Calculated properties

ferroelectric orthorhombic zirconium dioxide / PBE / volume per atom: 11.6 Å³/atom; vs measured: volume 11.28 Å³/atom (diffraction)
Mg$_6$WSO$_{12}$ in R$\bar{3}$ / PBEsol / computed E$_g$: 2.96 eV
ordered NiGe$_{0.5}$Si$_{0.5}$ in Pmn2$_1$, uniaxial strain ε = -2% along [100] / r2SCAN / computed E$_g$: 0.00 eV
Cu$_3$In$_2$GaO$_6$ in P$\bar{3}$m1 / PBEsol / G$_H$: 40.21 GPa / Hill Young's modulus E$_H$: 110.2 GPa / elastic constant C$_{11}$: 180.3 GPa / elastic constant C$_{12}$: 85.32 GPa / elastic constant C$_{13}$: 110.8 GPa
ZnIn2Te4 in I-4, +1.6% biaxial strain in the (001) plane, other dimensions held / PBE+D3 / energy difference ΔE with respect to the unstrained lattice: 3.310 meV per atom / mean in-plane normal stress in the tension-positive convention: 0.941 GPa
trigonal W₂SSeTe₂ in P3m1, #156, +3% (0001) biaxial strain, out-of-plane dimension fixed / rev-vdW-DF2 / lowest zone-centre optic mode frequency (negative when imaginary): 20.14 cm-1
GaVO4 in Cmmm / PBE / ΔH$_f$: -2.06 eV atom⁻¹
SnGeTiSiO$_8$ in Imm2, lattice parameters set to SnGeHfSiO$_8$ values / PBEsol / computed E$_g$: 1.60 eV
Ga$_2$AlAs$_3$ in P3m1 / PBEsol+D3(BJ) / volume per atom: 22.5 Å³/atom
ThPt$_2$Si$_2$ in I4/mmm, -1.2% equibiaxial strain in (100) / r2SCAN / unit-cell parameter c: 9.787 Å / density ρ: 12.70 g cm⁻³ / mean nearest-neighbour distance: 2.572 Å / shortest Th nearest-neighbour distance: 3.207 Å / largest Th–ligand distance in the first coordination shell: 3.279 Å / perpendicular strain ε$_⊥$ along the (100) normal: 1.214 %
B2 ruthenium monosilicide, -1.5% equibiaxial strain in (110) / PW91 / DOS within ~0.2 eV of E$_F$: 0.123 states/eV per atom / energy difference ΔE with respect to the unstrained lattice: 7.736 meV per atom / mean in-plane normal stress in the tension-positive convention: -6.371 GPa
WTiV$_2$O$_8$ in P2/m, 8 GPa / revPBE / net spin moment: 0.27 μB/atom
Mn$_2$FeCo in P4/mmm, uniaxial strain ε = +1% along [001] / MACE-MPA-0 (machine-learned potential) / energy difference ΔE with respect to the unstrained lattice: 0.468 meV per atom / uniaxial stress σ (positive in tension): 1.224 GPa
ordered Sn$_{0.5}$Ge$_{0.5}$Se, free-standing 2D crystal, biaxially strained in plane by +2% / revTPSS / computed direct band gap: 1.178 eV
WVS₄ in P6̄m2, #187 / LDA (remark: doubtful: it includes the strain energy of another functional's geometry) / ΔH$_f$: -1.04 eV atom⁻¹
Cs$_2$CuGaCl$_6$ in Fm$\bar{3}$m / SCAN (remark: doubtful) / DOS within ~0.2 eV of E$_F$: 0.070 states/eV per atom
Mg$_2$CdZn$_3$Te$_6$ in P3m1 / PBEsol / density ρ: 5.049 g cm⁻³ / mean nearest-neighbour distance: 2.683 Å / a: 4.409 Å / unit-cell parameter c: 21.93 Å / average distance from the Te site to its 4 nearest neighbors: 2.716 Å
thallium pyrovanadate (Tl$_4$V$_2$O$_7$) in P$\bar{3}$m1, uniaxial strain ε = +2% along [1$\bar{1}$00] / r2SCAN / computed E$_g$: 2.82 eV
InAlN2 in Cm, on the lattice of GaAlN2 / PBEsol / mean nearest-neighbour distance: 1.862 Å / average distance from the In site to its 4 nearest neighbors: 2.031 Å
HfSnO4 in Cmmm, +2% biaxial strain in the (001) plane / PBE / largest O–ligand distance in the first coordination shell: 2.144 Å / perpendicular strain ε$_⊥$ along the (001) normal: -1.146 %
ilmenite-type magnesium metastannate in R$\bar{3}$ / PBEsol (remark: doubtful: it includes the strain energy of another functional's geometry) / ΔH$_f$: -1.94 eV atom⁻¹
CuMnAs in Pmm2 / PBEsol / volume per atom: 13.7 Å³/atom
PtMgO$_2$ in R$\bar{3}$m / SevenNet-l3i5 (machine-learned potential) (remark: without LO-TO splitting) / ω$_{max}$(Γ): 739 cm-1
CoIr$_2$ in P$\bar{3}$m1, +1% equibiaxial strain in (0001) / PBE / DOS within ~0.2 eV of E$_F$: 1.152 states/eV per atom / average electron speed at the Fermi level: 4.321 10⁵ m/s / spin polarization near E$_F$: -18.55 % / maximum atom-resolved spin moment: 1.532 Bohr magnetons / energy difference ΔE with respect to the unstrained lattice: 5.489 meV per atom / mean in-plane normal stress in the tension-positive convention: 6.481 GPa